Simulation summary

Calculations on LaPS (Pnma) with HSE yield a theoretical least direct gap of 1.30 eV and a theoretical band gap with spin-orbit coupling of 0.74 eV.
With r²SCAN, we obtain for LaPt2Ga5 (Immm) a shear modulus of 44.6 GPa and a Young's modulus of 117 GPa.
With r²SCAN, we obtain for Cr2F5 (C2/c) a volume of 13 Å³/atom. Measurements on it find a volume of 12.85 Å³/atom (diffraction).
With r²SCAN, we obtain for ScIr₃Si₇ (R-3c) a magnetic moment of 0.0 μB/atom.
With the RPA on the bulk modulus (on r2SCAN's orbitals), we obtain for Zr3NbC4 (R-3m) a bulk modulus by the RPA of 253 GPa.
Calculations on Na7Al3O8 (P-1) with r2SCAN+rVV10 yield a shear modulus of 40 GPa and a Young's modulus of 100 GPa.
Calculations on Sc₄AsTe₃ (I4/mmm) with r2SCAN+rVV10 yield a theoretical band gap of 0.0 eV.
Calculations on Y3InN2 (P63/mmc) with HSE yield a theoretical band gap of 0.0 eV.
Calculations on Li₃Cu₂O₄ (C2/m) with PBEsol+DMFT at 600 K yield a magnetic ions' share of the states at the poorer edge of the gap by DMFT, taken as 0 if there is no gap or a wide band sets it of 0.00 %.
With r2SCAN+rVV10, we obtain for CdPdTeO6 (P-31c) a magnetic moment of 0.0 μB/atom.
With diffusion Monte Carlo on cohesion (with LDA's fixed nodes), we obtain for Li₂C₆H₄O₈S₂·4H₂O (P-1) a cohesive energy by diffusion Monte Carlo of 4.42 eV per atom.
With HSE, we obtain for half-Heusler ZrPdSn a theoretical band gap of 0.7 eV.
Calculations on Cu₄ZrSe₄ (P2/m) with r²SCAN yield a volume of 19 Å³/atom.
Calculations on ordered Hf₀.₇₅Ti₀.₂₅N (Cmmm) with r²SCAN yield a shear modulus of 174 GPa and a Young's modulus of 431 GPa.
With diffusion Monte Carlo on cohesion (with LDA's fixed nodes, against r2SCAN), we obtain for CaSbF₅ (Pbcm) a correction by diffusion Monte Carlo to the cohesive energy of -0.02 eV per atom.
Calculations on NiAs-type FeSb with r²SCAN yield a density of 7.99 g/cm³, an energy above competing phases of 90 meV/atom, a cohesive energy of 3.52 eV/atom and a states at Fermi level of 0.51 per eV per atom. Measurements on FeSb (P63/mmc) find a density of 8.05 g/cm³ (hexagonal, X-ray diffraction).
With r²SCAN, we obtain for Zn₂TiON₂ (Cmc2₁) a formation energy of -1.2 eV/atom.
Calculations on MgMo₃S₄ (P1) with r²SCAN yield a volume of 18 Å³/atom.
With r²SCAN, we obtain for cubic K₃Sb a theoretical least direct gap of 1.33 eV. As measured, it has a band gap of 1.4 eV (cubic, p-type photocathode).
Calculations on the (11-21) surface of HoNiAl (P-62m) (no spin) with r²SCAN yield a surface energy of 1.4 J/m2.
Calculations on C40 VSi2 (P6422) with r²SCAN yield a formation energy of -0.5 eV/atom. Experiment gives it a formation enthalpy of -122 kJ/mol (298 K, Knudsen effusion mass spectrometry).
With r²SCAN, we obtain for K₂NaGaP₂ (Ibam) a formation energy of -0.6 eV/atom.
With HSE, we obtain for NaCaPO₄ (Cmcm) a theoretical least direct gap of 6.66 eV.
With r²SCAN, we obtain for Co₂MnSi (Imm2) a shear modulus of 95 GPa and a Young's modulus of 240 GPa.
With r2SCAN+rVV10, we obtain for FeIr₅ (Cmmm) a formation energy of -0.1 eV/atom.
Calculations on Ba₃CrO₆ (Cmc2₁) with HSE yield a formation energy of -2.4 eV/atom.
With r2SCAN-L, we obtain for LiMgAlH₆ (P321) (element: Al) a change of ²⁷Al's mean shielding with volume of 0.58 ppm per % and a largest span of ²⁷Al's shielding of 19 ppm.
Calculations on RbNaPbO₃ (C2/c) with DD-r2SCANH with spin-orbit coupling yield a theoretical band gap of 4.0 eV.
Calculations on AgCuCdSiTe₄ (I-4) with r2SCAN+rVV10 yield a formation energy of -0.2 eV/atom.
Calculations on the (001) surface of K2BaF4 (I41/amd) with r²SCAN yield a surface energy of 0.4 J/m2.
Calculations on Na₂TlBi (Fm-3m) with r2SCAN+rVV10 yield a magnetic moment of 0.0 μB/atom.
With PBEsol+DMFT at 600 K, we obtain for Sr₂RhO₄ (I4/mmm) a magnetic ions' share of the states at the poorer edge of the gap by DMFT, taken as 0 if there is no gap or a wide band sets it of 0.00 %.